{"compound": "tetragonal Sr2BiI", "space_group": "P4/mmm, #123", "method": "WC", "incompressibility [GPa]": 32}
{"compound": "TlInSn2Bi2", "space_group": "Cm", "method": "PET-OMat-S (machine-learned potential)", "VRH shear modulus G [GPa]": 9.03, "VRH Young's modulus [GPa]": 25.08, "max. Γ phonon freq. (computed cell) [1/cm]": 91.33, "energy relative to the ordered Pm structure [meV atom⁻¹]": 0.745, "Poisson's ratio from the Hill-averaged bulk and shear moduli": 0.389, "isotropic aggregate V_P [km/s]": 2.366}
{"compound": "tetragonal Zr2CoNiPb2", "space_group": "P-4m2, #115", "method": "r2SCAN meta-GGA", "mean density of states in a window of roughly ±0.2 eV centred on E_F [states/eV per atom]": 0.528, "spin polarization near the Fermi level [%]": -79.21, "VRH shear modulus G [GPa]": 60.55, "VRH Young's modulus [GPa]": 154.8, "elastic stiffness c11 [GPa]": 193.4, "elastic stiffness c12 [GPa]": 88.92}
{"compound": "CrB2", "space_group": "Cmmm", "system": "spins up-up-down-down", "method": "DFT-LDA", "remark": "doubtful: it includes the strain energy of another functional's geometry", "E − E(FM start) [meV per Cr atom]": -13.31}
{"compound": "monoclinic KScSiSe2S2", "space_group": "P2_1, #4", "method": "HSE06 hybrid DFT", "mean atomic volume [Å³/atom]": 25.2}
{"compound": "trigonal Al3B5N5P3", "space_group": "P3m1, #156", "method": "rev-vdW-DF2", "formation energy per atom [eV atom⁻¹]": -0.31}
{"compound": "tetragonal RbNaBa2P2", "space_group": "P-4m2, #115", "method": "DFT (PBEsol)", "incompressibility [GPa]": 27}
{"compound": "tetragonal HgPbSe", "space_group": "P4/nmm, #129", "method": "WC", "theoretical band gap [eV]": 0.00}
{"compound": "tetragonal Hf5Mn4Ru", "space_group": "P4/mmm, #123", "method": "DFT (PBEsol)", "lattice parameter a [angstrom]": 3.138, "unit-cell edge length c [angstrom]": 15.68, "density [g/cc]": 13.05, "average nearest-neighbor distance [angstrom]": 2.709}
{"compound": "C18H12N6NiS4", "space_group": "P-1", "system": "at 2 GPa", "method": "r2SCAN+D3(BJ)", "remark": "without LO-TO splitting", "ω_max(Γ) [1/cm]": 3398}
{"compound": "triclinic C9H11NO3", "space_group": "P1, #1", "system": "pressurized to 1 GPa", "method": "rVV10", "lattice parameter a [angstrom]": 4.612, "unit-cell parameter b [angstrom]": 6.491, "unit-cell edge length c [angstrom]": 7.003, "density [g/cc]": 1.481, "average nearest-neighbor distance [angstrom]": 1.135, "shortest bond length from N to its first coordination sphere [angstrom]": 1.030, "measured": "C9H11NO3 (P1): a = 4.801, b = 6.552, c = 7.505 Å (single crystal, 173 K, single-crystal X-ray diffraction, on the paper's own axes)"}
{"compound": "cubic Co21Ga2B6", "space_group": "Fm-3m, #225", "system": "pressurized to 4 GPa", "method": "r2SCAN meta-GGA", "magnetic moment [μB/atom]": 0.87}